Calculated properties

* ZrSe2 (I4/m): HSE06 calculated smallest direct gap 1.33 eV, calculated band gap with SOC 1.19 eV [lab value: ZrSe2 (C6 (CdI2 type), P-3m1): optical gap = 1.2 eV (298 K); ZrSe2 (P-3m1): smallest direct gap = 1.61 eV]
* AuSbI$_{4}$ (C2/c): r²SCAN+rVV10 average net Bader charge per Au atom 0.00 e, average net Bader charge per Sb atom 1.03 e, average net Bader charge per I atom -0.26 e
* Rb$_{2}$MnS$_{3}$ (Cmce): r²SCAN+rVV10 300 K effective density of valence-band states N$_{V}$ 9.9e+19 cm⁻³, VB1–VB2 splitting in the spin channel of the VBM 0.00 eV, energy separation between the spin-up and spin-down valence-band maxima 0.49 eV
* Ca$_{2}$PtIn$_{6}$ (P-3m1): r²SCAN bulk modulus 57 GPa
* VBO4 (P-1): r²SCAN d$_{NN}$(B–O) 1.44 Å, d$_{NN}$(V–O) 1.69 Å
* Sc4Pt2Ga5 (P2/m): r²SCAN bandwidth of hyperbolic dispersion 0.00 eV, average interband dielectric loss factor ε″ over the 800–2500 nm band 47
* La$_{6}$Sb$_{3}$AsP$_{2}$ (C2/m): r²SCAN+rVV10 density of states at the Fermi level 0.072 per eV per atom
* Au4ZnBi (P4/mmm): r²SCAN ρλ along the worst axis 13.3 ×10⁻¹⁶ Ω m²